Calculated properties

compound & space group & method & V/N [Å³/atom] & observed \\
\hline
CrO5P & P-1 & r2SCAN+U+rVV10 & 12.2 & - \\
InMg4La5 & P4/mmm & r2SCAN & 31.5 & - \\
YS2Cl2 & P-1 & r2SCAN+rVV10 & 28.3 & - \\
Mg2Ni5Si4 & Fmmm & r2SCAN & 13.6 & - \\
PbCdI4 & C2/m & r2SCAN+rVV10 & 39.3 & - \\
TiPuO3Cl & C2/m & r2SCAN+U & 15.9 & - \\
WScMnO6 & P42nm & r2SCAN+U & 11.3 & - \\
ordered Zr0.5Ti0.5Se2 & C2/m & r2SCAN+rVV10 & 23.9 & Zr0.5Ti0.5Se2 (P2/m): volume 23.13 Å³/atom (diffraction) \\